Computed values

Compound & Symmetry & System & Method & Remark & Result & lab value \\
\hline
Ti2Co & I4/mcm & - & r2SCAN meta-GGA & - & cell volume per atom 14.7 A^3/atom & Ti2Co (Fd-3m): volume 12.70 Å³/atom (diffraction) \\
ZnSe & - & substitutional C on the Se site (C_Se), 12.5% C & HSE06 hybrid DFT & doubtful: the cells may be in different spin or electronic states, so their differences needn't come from the stated change & computed widest gap in the density of states around EF 2.202 eV; total spin magnetic moment of the cell 0.298 μB; maximum site-projected spin moment 0.107 μB & undoped ZnSe (zincblende, F-43m): band gap 2.82 eV (direct) \\
EuC2 (100) & I4/mmm & 5.7 Å film & HSE06 hybrid DFT & - & computed band gap Eg 0.00 eV & - \\
NiCu2Al (100) & I4/mmm & 5.3 Å film & HSE06 hybrid DFT & - & computed band gap Eg 0.00 eV & - \\